- BaSrSbCl (space group R3m): GGA-PBEsol cell volume per atom 35.8 A^3/atom
- SrTeSO6 (space group R3): r2SCAN+D3(BJ) cell volume per atom 21.4 A^3/atom
- GaAlPSb (space group R3m): r2SCAN meta-GGA cell volume per atom 24.5 A^3/atom
- sodium bismuth hafnium oxide NaBiHf2O6 (space group Imm2), -2% [001] uniaxial strain: GGA-PBEsol cell volume per atom 13.0 A^3/atom
- Pt-Ni-Au compound Pt3Ni2Au (space group P4/mmm), at 10 gigapascals: GGA-PBEsol cell volume per atom 13.4 A^3/atom
- C (space group Fd-3m): MACE-MPA-0 (machine-learned potential) cell volume per atom 5.7 A^3/atom; vs experiment: volume = 5.67 Å³/atom (283 K, diffraction)
- Sr2PdTeO6 (space group C2/m): DFT-LDA cell volume per atom 13.3 A^3/atom
- Sn2Hg4Se5Te (space group P3m1): PET-OMAD-S (machine-learned potential) cell volume per atom 30.6 A^3/atom
- Ag2HgGeSe2Te2 (space group Fmm2), -3% [100] uniaxial strain: GGA-PBEsol cell volume per atom 28.2 A^3/atom
- ordered In0.5Ga0.5As (space group Pmn21): PET-MAD-S 1.6 (machine-learned potential) cell volume per atom 25.6 A^3/atom
- niobium vanadium carbide NbV3C4 (space group Pmmm): vdW-DF2 cell volume per atom 10.2 A^3/atom
- In3AsS3 (space group Cm): MACE-MPA-0+D3(BJ) (machine-learned potential) cell volume per atom 27.4 A^3/atom
- NS (space group P21/c), at 1.5 gigapascals: rVV10 cell volume per atom 15.6 A^3/atom
- Ba5Nb4O15 (space group P-3m1): GGA-PBEsol cell volume per atom 14.1 A^3/atom; vs experiment: volume = 14.28 Å³/atom (298 K, diffraction)
- V-Pd-Ni-Ru compound V2Pd8NiRu (space group C2/m): PET-OMat-S (machine-learned potential) cell volume per atom 14.4 A^3/atom
- Sc-Ti-Cu-In compound ScTiCu4In2 (space group P4/mmm): OFR2 cell volume per atom 15.2 A^3/atom